formula & symmetry & case & method & remark & highest zone-center phonon frequency [cm-1] & measured \\
\hline
Nb-Ru-Mo compound Nb₃RuMo₄ & P4/mmm & - & DFT (r2SCAN) & without LO-TO splitting & 255 & - \\
In3Al2NAs4 & Imm2 & - & SevenNet-l3i5 (machine-learned potential) & without LO-TO splitting & 610 & - \\
CdLi₂GeSe₂Te₂ & Fmm2 & +2% (010) biaxial strain & hybrid DFT (HSE06) & without LO-TO splitting & 331 & - \\
Zr-Rh-Li compound ZrRh₂Li & P4/mmm & under +1.2% shear between [110] and [001] & DFT-PBEsol & without LO-TO splitting & 456 & - \\
Y2AsN & P4/mmm & at 10 GPa & DFT (LDA) & without LO-TO splitting & 337 & - \\
antifluorite dimagnesium carbide & - & +2.25% biaxial (110) strain at constant perpendicular cell length & DFT (r2SCAN) & without LO-TO splitting & 402 & - \\
W-Pd-Ni compound WPdNi₄ & F-43m & - & PET-OMat-S (machine-learned potential) & without LO-TO splitting & 436 & - \\
BeHgZnTe₃ (beryllium mercury zinc telluride) & Imm2 & - & hybrid DFT (HSE06) & without LO-TO splitting & 448 & - \\
In₅As₄Sb & I-4m2 & uniaxial strain ε = +0.8% along [001] & GFN1-xTB (tight binding) & without LO-TO splitting & 234 & - \\
Sr-Ru-Ga compound Sr₂RuGa & R3m & +0.75% (0001) biaxial strain & PET-MAD-S 1.6 (machine-learned potential) & without LO-TO splitting & 224 & - \\
Sb₄O₂S₂TeSe & Cm & +2% strain along [010], no Poisson relaxation & r2SCAN+D3(BJ) & without LO-TO splitting & 587 & - \\
TaVN₂ (tantalum vanadium nitride) & P321 & - & PET-OMAD-S (machine-learned potential) & without LO-TO splitting & 776 & - \\
InGa₅Sb₆ (indium gallium antimonide) & P31m & - & PET-OMAD-S (machine-learned potential) & without LO-TO splitting & 215 & - \\
Hf3S & R-3c & on the lattice of Ti3S & PET-OMat-S (machine-learned potential) & without LO-TO splitting & 540 & - \\
titanium disulfide & P4₂/mnm & - & hybrid DFT (HSE06) & without LO-TO splitting & 413 & - \\
Sr₃PbSe₄ (strontium lead selenide) & P4/mmm & +1% biaxial (001) strain at constant perpendicular cell length & DFT-PBEsol & without LO-TO splitting & 157 & - \\
AlTeS & Cmcm & at 4.5 GPa & hybrid DFT (HSE06) & without LO-TO splitting & 389 & - \\
YSc₂Al₃N₆ (yttrium scandium aluminum nitride) & P-3m1 & - & DFT (r2SCAN) & without LO-TO splitting & 746 & - \\
Ga₅N₃As₂ & R3m & at 7.5 GPa & DFT (r2SCAN) & without LO-TO splitting & 678 & - \\
AuPS2 & Pm & +1% biaxial strain in the (100) plane & vdW-DF2 & without LO-TO splitting & 519 & - \\
beryllium selenide & P4₂/mnm & uniaxial strain ε = -2% along [001] & PET-MAD-S 1.6 (machine-learned potential) & without LO-TO splitting & 578 & BeSe (F-43m): highest zone-centre phonon = 501 cm⁻¹ (film, Raman scattering) \\
BAl₂N₃ & Cc & -2% (100) biaxial strain & DFT-PBEsol & without LO-TO splitting & 893 & - \\
Sn₇S₅SeTe & R3m & - & DFT (r2SCAN) & without LO-TO splitting & 222 & - \\
Mg₂GeSe₄ & Fd-3m & - & SevenNet-0+D3(BJ) (machine-learned potential) & without LO-TO splitting & 273 & - \\
Ga₃InTe₂S₂ & P3m1 & at 1.5 GPa & rVV10 & without LO-TO splitting & 286 & - \\
Ba₂ScO₃ (barium scandium oxide) & Immm & - & DFT (r2SCAN) & without LO-TO splitting & 456 & - \\
Cs₂Ag₂ThS₄ (cesium silver thorium sulfide) & C2/m & - & DFT-PBEsol & without LO-TO splitting & 283 & - \\
PtSrSO₆ & P312 & - & DFT-PBEsol & without LO-TO splitting & 736 & - \\
CsSnGaF₆ (cesium tin gallium fluoride) & P1 & uniaxial strain ε = -1.2% along [001] & PET-MAD-S 1.6+D3(BJ) (machine-learned potential) & doubtful: this method may have relaxed the cell to another structure than the given one; without LO-TO splitting & 568 & - \\
W-Rh compound W₄Rh & I4/m & - & DFT-PBEsol & without LO-TO splitting & 195 & - \\
Ti2N2O & I4/mmm & - & DFT-PBEsol & without LO-TO splitting & 773 & - \\
Zr-Ir-Pt compound ZrIr₂Pt & P4/mmm & - & HSE12s & without LO-TO splitting & 210 & - \\